According to DFT (r2SCAN), NbNi6Ge6 in P6/mmm has a formation energy per atom of -0.26 eV/atom.

At the MACE-MPA-0 (machine-learned potential) level, PbBi2HfO6 in R3 shows a formation energy per atom of -1.98 eV/atom.

At the DFT-PBEsol level, Ga4N3P in Cm shows a formation energy per atom of -0.35 eV/atom.

According to vdW-DF-cx, C26H12S8 in P-1 (remark: doubtful: it includes the strain energy of another functional's geometry) has a formation energy per atom of 0.13 eV/atom.

According to DFT-PBEsol, Cu2Fe3Ho in P6/mmm has a formation energy per atom of 0.04 eV/atom.

At the DFT (LDA) level, Y2CsF7 in Cmmm shows a formation energy per atom of -4.15 eV/atom.

According to BEEF-vdW, Y2Ni2O7 in Fd-3m has a formation energy per atom of -2.07 eV/atom.

At the hybrid DFT (HSE06) level, Ti2KF7 in Cmmm (remark: doubtful: it includes the strain energy of another functional's geometry) shows a formation energy per atom of -3.52 eV/atom.

According to DFT-PBEsol, GaNiTa in Cmcm has a formation energy per atom of -0.32 eV/atom.

At the SCAN level, Cu4Ta3 in I4/mmm (remark: doubtful: it includes the strain energy of another functional's geometry) shows a formation energy per atom of 0.07 eV/atom.

According to hybrid DFT (HSE06), Al3Pt5 in Pbam has a formation energy per atom of -1.10 eV/atom. In the lab, it shows a formation enthalpy of -704 kJ/mol (quoted from the de Boer and Pretorius compilations).

At the DFT (LDA) level, Al3P2As in P3m1 shows a formation energy per atom of -0.56 eV/atom.

At the revTPSS level, CdSc2GeO5 in P3m1 (remark: doubtful: it includes the strain energy of another functional's geometry) shows a formation energy per atom of -2.24 eV/atom.

At the DFT (LDA) level, NiCo3Ta2Si4 in P-4m2 (remark: doubtful) shows a formation energy per atom of -0.59 eV/atom.

At the DFT-PBEsol level, Al2Zr5C2N in R-3m shows a formation energy per atom of -0.97 eV/atom.

At the PET-OMAD-S (machine-learned potential) level, TiGe2 in I4/mmm shows a formation energy per atom of -0.37 eV/atom.

At the DFT (r2SCAN) level, MoNb in C2/m shows a formation energy per atom of -0.11 eV/atom.

At the DFT-PBEsol level, PdPtNi6 in Fm-3m shows a formation energy per atom of -0.02 eV/atom.

At the PET-OMat-S (machine-learned potential) level, CoCaSr2S6 in P2_1/c shows a formation energy per atom of -1.18 eV/atom.

At the r2SCAN+rVV10 level, Al2HgTe4 in P-42m (remark: doubtful: it includes the strain energy of another functional's geometry) shows a formation energy per atom of -0.43 eV/atom.

At the r2SCAN+rVV10 level, GeTe3 in P2_1/m shows a formation energy per atom of 0.07 eV/atom.

At the DFT-PBEsol level, CaPt3CuB in P6/mmm shows a formation energy per atom of -0.65 eV/atom.

At the r2SCAN+rVV10 level, AlRuTi in Amm2 (remark: doubtful: it includes the strain energy of another functional's geometry) shows a formation energy per atom of -0.46 eV/atom.

According to MACE-MPA-0 (machine-learned potential), Zr3Si5C8 in P3m1 has a formation energy per atom of 0.06 eV/atom.